Mn₃Fe₂O₂F₈ (Pbcn) | r2SCAN+U | crystal density: 4.28 g/cm3 | formation energy ΔEcp relative to the most competing phases: -1 meV atom⁻¹
MoMnP (P-62m) | PBEsol, quasi-harmonic to first order | average linear thermal expansion coefficient at 300 K (PBEsol): 7.3 ppm/K | average αL (PBEsol, 300–1000 K): 8.2 ppm/K | PBEsol Grüneisen parameter γ at 300 K: 2.03 | αV BT (300 K, PBEsol): 6.24 MPa/K
SrMn2Si2 (I4/mmm) | DFT (r2SCAN) | total magnetic moment per atom: 0.0 μ_B/atom
Y₂Ni₂Al (Immm) | DFT (r2SCAN) | formation energy per atom: -0.5 eV per atom
Cs₃Li₃As₂ (P-62m) | hybrid DFT (HSE06) | computed Eg (direct): 0.74 eV
Sr₂GeO₄ (P2₁/c) | DFT (r2SCAN) | crystal density: 4.96 g/cm3 | formation energy ΔEcp relative to the most competing phases: -51 meV atom⁻¹ | atomization energy per atom: 5.44 eV per atom
SrCoTi₂O₆ (R3) | r2SCAN+U | maximum local magnetic moment: 2.63 μB | magnetization: 0.00 T | E(lowest non-FM order) − E(FM): -2 meV per magnetic atom
Bi₂O₃ (Fd-3m) | DFT (PBE) | mean atomic volume: 19 Å³ per atom [experiment: Bi2O3 (P-421c): volume = 16.91 Å³/atom (diffraction)]
Rb2MgMnH6 (P-3m1) | DFT (r2SCAN) | mean atomic volume: 15 Å³ per atom
Li₂Fe₂NbO₆ (P1) | r2SCAN+U | crystal density: 4.73 g/cm3
Au₄I₃Cl (Cmm2) | hybrid DFT (HSE06) | computed Eg (direct): 2.21 eV
Pb2SnBr6 (R-3m) | vdW-DF-cx | mean atomic volume: 35 Å³ per atom
CaNi(OH)6 (R3) | r2SCAN+rVV10 | total magnetic moment per atom: 0.0 μ_B/atom
K3VO3S (P21/m) | DFT (r2SCAN) | formation energy per atom: -2.2 eV per atom
Sr₅La₂V₂O₁₁ (I4/mmm) | r2SCAN+U | maximum local magnetic moment: 1.39 μB | magnetization: 0.00 T | E(lowest non-FM order) − E(FM): -29 meV per magnetic atom
BeTi₂N₃ (R3m) | r2SCAN+rVV10 | formation energy per atom: -1.6 eV per atom
CsH4IF4 (I-4m2) | DFT (PBE) | mean atomic volume: 26 Å³ per atom
CdCo₃S₄ (P-43m) | DFT (r2SCAN) | net magnetization after relaxing the spin orientations: 0.00 T | net magnetic moment per magnetic atom with unconstrained spin directions: 0.00 μB
AsNF₈ (P1) | r2SCAN+D4 | total magnetic moment per atom: 0.0 μ_B/atom
URuGe (Pnma) | DFT (r2SCAN) (remark: the crystal is unstable) | energy released on reaction with ice: 3.40 eV per molecule
PaN2 (P1) | DFT (r2SCAN) | total magnetic moment per atom: 0.0 μ_B/atom
W₂Br₃Cl₃ (P-62m) | r2SCAN+U+rVV10 | maximum local magnetic moment: 1.85 μB | magnetization: 0.00 T | E(lowest non-FM order) − E(FM): -350 meV per magnetic atom
NiZr2S4 (C2/m), no spin | r2SCAN+rVV10 | computed Eg (direct): 0.25 eV
AgPN₂ (I-42d) | hybrid DFT (HSE06) | computed band gap: 3.4 eV
Ba₃Au (R-3) | DFT (r2SCAN) | total magnetic moment per atom: 0.0 μ_B/atom
CaB2O4 (C2/c) | DFT (PBEsol) | constant-volume pressure rise per kelvin at 300 K from DFT-PBEsol: 2.24 MPa/K
Tl₄YAgTe₄ (P2₁/m) | r2SCAN+rVV10 | B0: 27 GPa
LiGdS₂ (R-3m) | DFT (r2SCAN) | formation energy per atom: -2.1 eV per atom
Co₂ZnGa₄Ge (C2/m) | DFT (r2SCAN) | occupied Co d-band center: -2.36 eV
Zr3AlC2 MAX phase (P63/mmc), ion: Cu, by: interstitial, directions: 1 | a learned potential (on structures that it relaxed and DFT didn't) | Cu interstitial migration energy Em (machine learning interatomic potential): 0.53 eV
Hf₂Mo₃Re (P6₃/mmc) | DFT (r2SCAN) | shear modulus G: 68 GPa | tensile modulus: 185 GPa
monoclinic Y2O3 (C2/m) | DFT (r2SCAN) | shear modulus G: 69 GPa | tensile modulus: 181 GPa [experiment: Y2O3 (Ia-3): shear modulus = 65.9 GPa (ceramic, dynamic elastic sphere resonance), Young's modulus = 171.91 GPa (ceramic, dynamic elastic sphere resonance)]